1. ZnMoO4 (I41/a), at 12 GPa: HSE06 volume per atom 10.1 Å³/atom; vs experiment: ZnMoO4 (P-1) at ambient pressure: volume 14.27 Å³/atom (diffraction)
2. Li2ZnSnS2Se2 (C2): PBEsol volume per atom 22.3 Å³/atom
3. L12 CrPd3 (Pm-3m, cubic): r²SCAN+rVV10 (remark: not the ground state) volume per atom 14.6 Å³/atom
4. tetragonal Pb4ZnS3Se2 (I4mm, tetragonal): optB88-vdW volume per atom 27.5 Å³/atom
5. SnC (P42/mnm), -0.5% uniaxial strain along [001]: PBEsol volume per atom 16.7 Å³/atom
6. tetragonal NiCuIn4 (P4/mmm, tetragonal): LAK volume per atom 21.6 Å³/atom
7. Hg3ZnSeTe3 (Pmm2), +1.6% biaxial strain in the (001) plane: r2SCAN volume per atom 32.5 Å³/atom
8. orthorhombic Mg2OS (Pmmn, orthorhombic), pressurized to 6 GPa: PBEsol volume per atom 13.0 Å³/atom
9. LuTaO4 (P2/c), +2.4% uniaxial strain along [010]: r2SCAN volume per atom 12.1 Å³/atom; vs experiment: unstrained LuTaO4 (P2/c): volume 11.92 Å³/atom (diffraction)
10. SnSi5 (P3m1), +1.5% biaxial strain in the (0001) plane: optB88-vdW volume per atom 23.4 Å³/atom
11. Mn3AuN (P-4m2): HSE06 volume per atom 14.0 Å³/atom
12. tetragonal CuSc3As2Te2 (P-4m2, tetragonal): r2SCAN volume per atom 29.2 Å³/atom
13. tetragonal Li2BaSiS4 (I-42m, tetragonal): PET-MAD-S 1.6 (machine-learned potential) volume per atom 21.9 Å³/atom
14. hexagonal Sr2Ag2PAs (P-6m2, hexagonal): HSE06 volume per atom 24.3 Å³/atom
15. cubic Ga4P3Sb (P-43m, cubic): vdW-DF3-opt2 volume per atom 22.4 Å³/atom
16. W3MoC4 (P-6m2): PET-OMat-S (machine-learned potential) volume per atom 10.5 Å³/atom
17. rhombohedral Zr3N2 (R-3m, rhombohedral): HSE06 volume per atom 14.4 Å³/atom
18. rhombohedral BaLa2SnO6 (R3, rhombohedral): PBEsol volume per atom 16.6 Å³/atom
19. CoSi (Pnma), +1.2% biaxial strain in the (001) plane: MACE-MPA-0 (machine-learned potential) volume per atom 11.7 Å³/atom
20. rhombohedral Bi3InS6 (R3m, rhombohedral): r²SCAN+D3(BJ) volume per atom 25.1 Å³/atom
21. tetragonal MgScNO (P4/mmm, tetragonal): TM volume per atom 10.6 Å³/atom
22. TiSi2-type titanium digermanide: r²SCAN+D3(BJ)-ATM volume per atom 15.6 Å³/atom; vs experiment: volume 15.97 Å³/atom (diffraction)
23. rhombohedral Al7As2Sb5 (R3m, rhombohedral): HSE06 volume per atom 27.5 Å³/atom
24. monoclinic Cs2Na3LiAsP (Pm, monoclinic): WC volume per atom 30.4 Å³/atom